Ti3WCo2Ge3 (No. 38) | HISS | near-Fermi-level density of states (DOS, window half-width ≈ 0.2 eV): 0.332 states/eV per atom
TiCu2Al (No. 225) | DFT-LDA | average volume per atom: 13 Å³/atom [observed: volume = 13.66 Å³/atom (diffraction)]
LaLuAsBi (R3m) | WC | near-Fermi-level density of states (DOS, window half-width ≈ 0.2 eV): 0.179 states/eV per atom | ⟨v_F⟩: 5.816 10⁵ m/s
γ-GaSe (R3m), +1% uniaxial strain along [11-20] | DFT-LDA | theoretical VBM–CBM gap: 0.7 eV [observed: unstrained GaSe (R3m): band gap = 2.0 eV]
C6H5N3OS (P21), at 4 GPa | rVV10 | theoretical VBM–CBM gap: 2.3 eV
ScCo2Ga (No. 63) | DFT (PBEsol) | near-Fermi-level density of states (DOS, window half-width ≈ 0.2 eV): 0.836 states/eV per atom | spin polarization near the Fermi level: -27.91 % | Voigt–Reuss–Hill shear modulus: 58.04 GPa | Young's modulus (Voigt–Reuss–Hill average): 153.2 GPa | highest spin moment of any atom: 0.597 μ_B | ν_H: 0.320
Mn2IrRu2PtAl2 (No. 115), at the lattice parameters of Mn2IrCo2PtAl2 | DFT (PBEsol) | transverse sound velocity v_t of the polycrystalline aggregate: 3.255 km/s | Debye temperature Θ_D from the average sound velocity: 465.1 K
6R-TaS2, uniaxial strain ε = -0.8% along [1-100] | rev-vdW-DF2 | near-Fermi-level density of states (DOS, window half-width ≈ 0.2 eV): 0.572 states/eV per atom | energy difference ΔE with respect to the unstrained lattice: 0.738 meV atom⁻¹ | uniaxial normal stress (compression negative): -1.444 GPa
Ni4InSn2Sb (No. 25), at the lattice parameters of Au4InSn2Sb | PBEsol+DMFT (remark: doubtful: a control may not isolate what it is meant to, or may not be quite as described) | largest persistent d-electron local moment in the paramagnet: 0.176 μ_B | largest unscreened (instantaneous) d-shell local moment: 0.998 μ_B | quasiparticle mass renormalisation: 1.495
TiRh7 (No. 225), +1% equibiaxial strain in (110) | DFT (PBEsol) | energy difference ΔE with respect to the unstrained lattice: 4.966 meV atom⁻¹ | half-trace of the in-plane stress tensor (compression negative): 5.699 GPa
CO2 (No. 136), P42/mnm before relaxation | AFQMC | energy of cohesion: 5.697 eV atom⁻¹
Ta5Ag3 (No. 12), +1.6% equibiaxial strain in (010) | TPSS | theoretical VBM–CBM gap: 0.0 eV
TaSiC2 (P3m1), -1.6% biaxial strain in the (0001) plane | r2SCAN meta-GGA | relative change in the (0001) interplanar spacing: 1.026 %
C15H7Cl2N4O2 (No. 14) | r²SCAN+D3(BJ) (remark: without LO-TO splitting) | maximum zone-center phonon frequency (no LO-TO splitting): 3251 cm-1
V3NbFe2 (No. 123) | DFT (PBEsol) | net spin moment: 0.2 μ_B/atom
Ag12CuAu (No. 65), uniaxial strain ε = +0.5% along [100] | r2SCAN meta-GGA | theoretical VBM–CBM gap: 0.0 eV
Lu2TeS (P63/mmc) | r2SCAN meta-GGA | compression modulus: 87 GPa
CaPtAl2 (Cmcm) | HSEsol | near-Fermi-level density of states (DOS, window half-width ≈ 0.2 eV): 0.363 states/eV per atom
Ti2S (P63/mmc), on the lattice of Ti2Se | HSE06 hybrid DFT | elastic stiffness c33: 244.1 GPa | elastic stiffness c44: 86.27 GPa | ν_H: 0.270 | longitudinal sound speed in the polycrystalline material: 6.434 km/s | transverse sound velocity v_t of the polycrystalline aggregate: 3.613 km/s | Debye temperature Θ_D from the average sound velocity: 464.1 K
Ti4AlSiC2 (No. 187) | PET-OMat-S (machine-learned potential) | Voigt–Reuss–Hill shear modulus: 113.0 GPa | Young's modulus (Voigt–Reuss–Hill average): 270.2 GPa | elastic stiffness c11: 289.4 GPa | elastic stiffness c12: 79.74 GPa | elastic stiffness c13: 67.48 GPa | elastic stiffness c33: 322.3 GPa
InAl4N2Sb3 (No. 160) | HSE06 hybrid DFT | theoretical VBM–CBM gap: 0.0 eV
ZrTiSe4 (No. 10), -2% equibiaxial strain in (001) | r²SCAN+D3(BJ) | average volume per atom: 23 Å³/atom [observed: unstrained ZrTiSe4 (P2/m): volume = 23.13 Å³/atom (diffraction)]
La6Co2Ni (No. 162) | SevenNet-0 (machine-learned potential) (remark: doubtful: it relaxed to a cell whose proportions differ from the given one's by over 8%) | elastic stiffness c11: 27.48 GPa | elastic stiffness c12: 37.44 GPa | elastic stiffness c13: 31.68 GPa | elastic stiffness c33: 46.60 GPa | elastic stiffness c44: 5.43 GPa
Zr8NiPdGa2 (No. 89) | DFT (PBEsol) | near-Fermi-level density of states (DOS, window half-width ≈ 0.4 eV): 1.183 states/eV per atom